Simulation summary

Compound  Symmetry  Method  Average volume per atom [Å3/atom]  experimental value
Cu3CrSe4  P-43m  r²SCAN  21.9  -
ZnSnVF6  P-31c  r²SCAN+U  14.3  -
HgCd2SeS2  Cmc21  r²SCAN+rVV10  26.3  -
Pb3TiO6  Cmc21  r²SCAN  15.5  -
CsAlMo2O8  P-3m1  r²SCAN  18.1  volume 17.87 Å³/atom (diffraction)
Sr3HoRhO6  R-3c  r²SCAN  14.1  -
K3IrH6  Fm-3m  r²SCAN  14.5  -
KFeF4  Cmcm  r²SCAN+U  15.3  KFeF4 (Pmn21): volume 15.11 Å³/atom (diffraction)
Ag6MgF12  R-3  r²SCAN  14.1  -
Co(BF4)2  C2/c  r²SCAN+U+rVV10  11.3  -
MgZn2As2  P-3m1  r²SCAN  19.0  -
alpha-PbO2-type MnF2  -  r²SCAN+U  12.9  MnF2 (P42/mnm): volume 13.10 Å³/atom (diffraction)
Sm3NiAlS7  P63  r²SCAN  21.2  -
ordered GeTe0.5Se0.5  R-3m  r²SCAN  24.4  -
SmRhZn  Pnma  r²SCAN  19.3  -
CuMn2InSe4  I-42m  r²SCAN+rVV10  24.3  -
ordered Cd0.5Zn0.5Se  R3m  r²SCAN+rVV10  25.3  -
TlGaTe2  I4/mcm  r²SCAN+rVV10  30.6  volume 30.48 Å³/atom (diffraction)
YbPdCu4  F-43m  r²SCAN  14.2  -
Y8Rh5C12  C2/m  r²SCAN  14.6  -
TlPbI3  Cmcm  r²SCAN+rVV10  40.6  volume 40.81 Å³/atom (diffraction)
Sn4(C2O4)(PO4)2  P21/c  r²SCAN  15.5  -
ordered Hf0.5Ti0.5O2  I-4m2  r²SCAN  12.7  -
monoclinic YbO(OH)  -  r²SCAN  10.5  -